crystal; symmetry; case; functional; remark; theoretical bandgap [eV]; expt.
ZrSn2S3Se3; P3m1; +0.5% (0001) biaxial strain; HSE06+D3(BJ); -; 1.12; -
Cu2InBS4; I-4; -; HSE06; -; 2.48; -
Sr3BSbO3; P6_3/mmc; -; HSE06; -; 2.93; -
B2NP; P-4m2; -1.5% (110) biaxial strain; LDA; -; 1.03; -
FeMn4; I4/m; at the lattice parameters of FeNi4; HSE06; -; 0.00; -
YLuAgO2; I4mm; -; optPBE-vdW; -; 0.00; -
Zr2As; P-62m; -; BEEF-vdW; -; 0.00; -
Pb2Ge2STe3; R3m; -; HSE06; -; 1.01; -
Mg3Cd5S5Te3; P3m1; on the lattice of Mg3Zn5S5Te3; TASK; -; 0.69; -
CsLuSTe; R3m; -; HSE06; -; 1.85; -
γ-nitrogen (N); -; -; HSE06+D3; -; 9.08; N2 (Pa-3): optical gap 8.5 eV (film, 6 K, VUV absorption)
La4Se3O4; Amm2; -2.4% biaxial strain parallel to (010), zero out-of-plane strain; HISS; -; 2.16; unstrained La4Se3O4 (Amm2): band gap 1.89 eV (diffuse reflectance)
CaMg2Ga2; I4/mmm; -; r2SCAN; -; 0.00; -
CdRuPdIn; F-43m; at the lattice parameters of MgRuPdIn; HSE06; -; 0.00; -
Au3Ag; P-6m2; -; HISS; -; 0.00; -
GeO2; Pa-3; -; HISS; -; 4.70; GeO2 (rutile, P42/mnm): band gap 4.68 eV
Cd5HgZn2Se8; P3m1; -; DD-PBE0; -; 1.07; -
GeAs2Te4; R-3m; +2.4% biaxial strain in the (0001) plane; LDA; doubtful: the gap is so narrow that the bands may be crossed or inverted; 0.07; -
fluorite-type PtSn2; -; -1% (111) biaxial strain; HSE06; -; 0.00; -
TaRuCo; P6_3/mmc; ε = +3% along [0001], all other strain components zero; LDA; -; 0.00; -
WMo2STe3Se2; Cm; +3% (001) biaxial strain; BEEF-vdW; -; 0.62; -
Ga7P2Sb5; R3m; -; HISS+SOC; -; 0.00; -
In4NAs2Sb; P3m1; -; HSE06; -; 0.00; -
Zr2N2Te; P63/mmc; +2% biaxial strain in the (0001) plane, other dimensions held; rev-vdW-DF2; -; 0.00; -
Al4N3P; P3m1; at 6 GPa; LDA; -; 0.00; -
HfZr2Cu; P4/mmm; +1.6% (001) biaxial strain; optB88-vdW; -; 0.00; -
delafossite ScCuO2; R-3m; uniaxially strained by -1.2% along [0001]; PBEsol; -; 2.23; unstrained ScCuO2 (3-layer polytype, R-3m): optical gap 3.88 eV (powder, UV-vis absorption spectra)
Ba2AlGa3Se8; Pm; -; PBEsol; -; 1.97; -
Zr2Fe2Al; Immm; uniaxially strained by -3% along [100]; r2SCAN; -; 0.00; -
GaAlO3; R3m; at 2 GPa; HSE06+D3(BJ); -; 4.42; GaAlO3 (alloy, R-3c): band gap 6.45 eV (film, XPS energy-loss onset)
AsPTe3; P2/m; -; r²SCAN+D3(BJ); doubtful: the gap is so narrow that the bands may be crossed or inverted; 0.13; -
Cu2HgSnSSe3; Cm; -; PBEsol; -; 0.00; -